1. Ta$_2$Zn$_4$O$_9$ [P$\bar{3}$c1, trigonal]: r2SCAN meta-GGA (remark: without LO-TO splitting) highest Γ-point phonon frequency 815 cm^-1
2. Hf$_7$CeO$_{16}$ [P$\bar{1}$, triclinic]: r2SCAN meta-GGA (remark: without LO-TO splitting) highest Γ-point phonon frequency 767 cm^-1
3. Cu$_2$AgF$_6$ [C2/m, monoclinic]: r2SCAN meta-GGA (remark: without LO-TO splitting) highest Γ-point phonon frequency 464 cm^-1
4. In$_3$Hg$_2$Ag$_3$Te$_8$ [P$\bar{4}$, tetragonal]: r2SCAN+rVV10 (remark: without LO-TO splitting) highest Γ-point phonon frequency 172 cm^-1
5. ThAl4C4 [I4/m]: r2SCAN meta-GGA (remark: has imaginary modes; without LO-TO splitting) highest Γ-point phonon frequency 811 cm^-1
6. thulium oxide iodide (TmOI) [P4/nmm, tetragonal]: r2SCAN+rVV10 (remark: without LO-TO splitting) highest Γ-point phonon frequency 548 cm^-1
7. Al$_2$Ru [I4/mmm, tetragonal]: r2SCAN meta-GGA (remark: without LO-TO splitting) highest Γ-point phonon frequency 456 cm^-1
8. VSr$_2$N$_3$ [C2/c, monoclinic]: r2SCAN meta-GGA (remark: without LO-TO splitting) highest Γ-point phonon frequency 961 cm^-1
9. IrMgBa$_2$O$_6$ [Fm$\bar{3}$m, cubic]: r2SCAN meta-GGA (remark: without LO-TO splitting) highest Γ-point phonon frequency 744 cm^-1
10. rhombohedral tetraaluminium tricarbide [R$\bar{3}$m, rhombohedral]: r2SCAN meta-GGA (remark: without LO-TO splitting) highest Γ-point phonon frequency 883 cm^-1 [experiment: highest zone-centre phonon 864 cm⁻¹ (the highest of six Raman-active modes, at room temperature, by Raman spectroscopy, on a powder)]
11. Na$_3$EuC$_3$O$_9$ [Ama2, orthorhombic]: r2SCAN meta-GGA (remark: without LO-TO splitting) highest Γ-point phonon frequency 1555 cm^-1
12. BaY2PdSe4 [Cmcm]: r2SCAN+rVV10 (remark: has imaginary modes; without LO-TO splitting) highest Γ-point phonon frequency 225 cm^-1
13. SmLiP$_4$O$_{12}$ [C2/c, monoclinic]: r2SCAN meta-GGA (remark: without LO-TO splitting) highest Γ-point phonon frequency 1319 cm^-1
14. Ti2Ni2Sn [P42/mnm]: r2SCAN meta-GGA (remark: without LO-TO splitting) highest Γ-point phonon frequency 281 cm^-1
15. orthorhombic silicon diarsenide [Pbam, orthorhombic]: r2SCAN+rVV10 (remark: without LO-TO splitting) highest Γ-point phonon frequency 445 cm^-1
16. oxovanadium(V) phosphate (VO(PO$_4$)) [C2/m, monoclinic]: r2SCAN+rVV10 (remark: without LO-TO splitting) highest Γ-point phonon frequency 1127 cm^-1
17. RuSr$_2$BaO$_5$ [Immm, orthorhombic]: r2SCAN meta-GGA (remark: has imaginary modes; without LO-TO splitting) highest Γ-point phonon frequency 649 cm^-1
18. Y$_2$SiP$_4$O$_{15}$ [P2$_1$2$_1$2, orthorhombic]: r2SCAN meta-GGA (remark: without LO-TO splitting) highest Γ-point phonon frequency 1240 cm^-1
19. NbGaF$_6$ [R$\bar{3}$, rhombohedral]: r2SCAN meta-GGA (remark: has imaginary modes; without LO-TO splitting) highest Γ-point phonon frequency 659 cm^-1
20. CeSc3(BO3)4 [R32]: r2SCAN+U (remark: without LO-TO splitting) highest Γ-point phonon frequency 1289 cm^-1
21. Hf3Ni3As4 [I-43d]: r2SCAN meta-GGA (remark: without LO-TO splitting) highest Γ-point phonon frequency 302 cm^-1
22. Ga$_2$InAs$_3$ [Cc, monoclinic]: r2SCAN+rVV10 (remark: without LO-TO splitting) highest Γ-point phonon frequency 265 cm^-1
23. MoBa$_3$O$_6$ [C2/m, monoclinic]: r2SCAN meta-GGA (remark: has imaginary modes; without LO-TO splitting) highest Γ-point phonon frequency 760 cm^-1
24. Si2Se3S [Cm]: r2SCAN+rVV10 (remark: without LO-TO splitting) highest Γ-point phonon frequency 561 cm^-1